DFT results

- pyrite PtP2: r2SCAN meta-GGA computed smallest direct gap 1.766 eV
- naquite (FeSi), -2% uniaxial strain parallel to [001]: GW (G₀W₀@PBE) (remark: doubtful: the step to a band edge, which was taken from another method's bands, may not hold here) computed smallest direct gap 0.190 eV [experimental value: unstrained FeSi (cubic FeSi (B20), P213): smallest direct gap 0.07 eV (single crystal, 7 K, spectroscopic ellipsometry)]
- rock-salt GeSe (Fm-3m): DFT (PBE) computed smallest direct gap 0.153 eV [experimental value: GeSe (Pnma): smallest direct gap 1.15 eV (single crystal, room-temperature absorption)]
- MgSn5O6 (P4mm, tetragonal), +3% biaxial (001) strain at constant perpendicular cell length: rSCAN computed smallest direct gap 1.759 eV
- KGaF4 (I-4m2): HSE06@PBE computed smallest direct gap 7.508 eV
- ordered Mg0.5Zn0.5Se (P3m1, trigonal): GW (G₀W₀@PBE) computed smallest direct gap 2.882 eV
- ordered Sn0.125Si0.875C (P3m1, trigonal), +4.5% [11-20]/[0001] shear strain: HSE06@PBE computed smallest direct gap 3.382 eV
- CuAu-ordered Al0.5Ga0.5N, -1% equibiaxial strain in (001): HSE06@PBE computed smallest direct gap 4.230 eV
- spinel ZnIn2O4 (Fd-3m, cubic): DFT (PBE) computed smallest direct gap 1.383 eV
- MgGeN2 (R-3m, rhombohedral), +1.6% uniaxial strain parallel to [0001]: HSEsol computed smallest direct gap 3.768 eV [experimental value: MgGeN2 (Pna21): band gap 4.28 eV (film, optical transmittance)]
- w-BN: HSE06@PBE computed smallest direct gap 10.07 eV [experimental value: BN (hexagonal (h-BN), P63/mmc): smallest direct gap 6.45 eV (film, doped, 300 K, photocurrent excitation spectroscopy)]
- GaSe, two-dimensional crystal: DFT (PBE) computed smallest direct gap 1.921 eV
- Sr2AlNbO6 (P4/mmm, tetragonal): HSE06@PBE computed smallest direct gap 3.087 eV
- SrPbAl4Te8 (P422): DFT (PBE) computed smallest direct gap 1.650 eV
- cubic BaCl2 (Fm-3m, cubic): B3PW91 computed smallest direct gap 7.478 eV
- zinc blende GaN: GW (G₀W₀@PBE) computed smallest direct gap 2.881 eV [experimental value: band gap 3.23 eV (zincblende, direct, modulated photoreflectance)]
- ordered Mg0.25Cd0.25Zn0.5O (Amm2, orthorhombic), -2.4% equibiaxial strain in (001): HSE06@PBE computed smallest direct gap 2.223 eV
- CaTa2O6 (P42/mnm), +1.6% biaxial strain in the (100) plane: PBE0@PBE computed smallest direct gap 5.027 eV
- ordered Ba0.5Ca0.5ZrO3 (P4/mmm, tetragonal): r2SCANh computed smallest direct gap 4.970 eV
- Sc3GaO6 (R3), on the lattice of In3GaO6: r2SCAN meta-GGA computed smallest direct gap 4.691 eV
- B1 NaH, +1% equibiaxial strain in (001): HSE06@PBE computed smallest direct gap 5.771 eV
- 6H-SiC (P63mc): DFT (PBEsol) computed smallest direct gap 3.028 eV [experimental value: SiC (3C, F-43m): smallest direct gap 6.0 eV (298 K)]
- YGa2AlN4 (Pm, monoclinic): HSE06@PBE computed smallest direct gap 3.275 eV
- AsTaO4 (Cmmm, orthorhombic), pressurized to 3 GPa: DFT (PBEsol) computed smallest direct gap 0.872 eV